{"formula": "rhombohedral Sc4IrCu2In", "sg": "R-3m", "xc": "DFT-PBEsol", "lowest optical phonon at the zone centre (negative if imaginary) [cm⁻¹]": 61.29}
{"formula": "orthorhombic HfZr2", "sg": "Cmcm", "case": "(001) surface plane, slab thickness = 7.6 Å", "xc": "GAM", "density of states within about 0.2 eV of the Fermi level [states/eV per atom]": 1.853}
{"formula": "rhombohedral germanium monosulfide", "sg": "R3m", "case": "(11-20) surface plane, slab thickness = 11.3 Å", "xc": "DFT-PBEsol", "calculated smallest direct gap [eV]": 0.844, "measured": "bulk GeS (Pnma): smallest direct gap = 1.6 eV (single crystal, room-temperature absorption)"}
{"formula": "ScBiS2", "case": "(010) film, about 7 Å thick ({11-20} on the underlying hexagonal axes), with La for the outermost Sc", "xc": "vdW-DF-cx", "remark": "doubtful: the cells may differ in a second way, such as a distortion that only some of them made, so their differences needn't come from the stated change", "electron affinity [eV]": 2.72}
{"formula": "cubic Ba2SnBiO6", "sg": "Fm-3m", "case": "tin-site arsenic (As_{Sn}), 1 out of 4", "xc": "r2SCAN-L", "remark": "doubtful: it includes the strain energy of another functional's geometry", "substitution energy [eV]": 1.27}
{"formula": "orthorhombic LaZn2GaAl", "sg": "Imm2", "case": "(010) surface plane, slab thickness = 10.5 Å", "xc": "DFT-r2SCAN", "density of states within about 0.2 eV of the Fermi level [states/eV per atom]": 0.522}
{"formula": "Ca2Pd2Cu4P5", "sg": "I4/mmm", "case": "neutral Pd vacancy, 26-atom cell", "xc": "r2SCAN+SOC", "density of states within about 0.4 eV of the Fermi level [states/eV per atom]": 0.279}
{"formula": "orthorhombic W2MoVSe8", "sg": "Pmm2", "case": "neutral missing tungsten atom (Va_{W}) (site 1 of 2), 24-atom supercell", "xc": "v2-sregTM", "remark": "doubtful: a missing or small moment may come from starting with too little spin, or none", "density of states within about 0.4 eV of the Fermi level [states/eV per atom]": 0.632}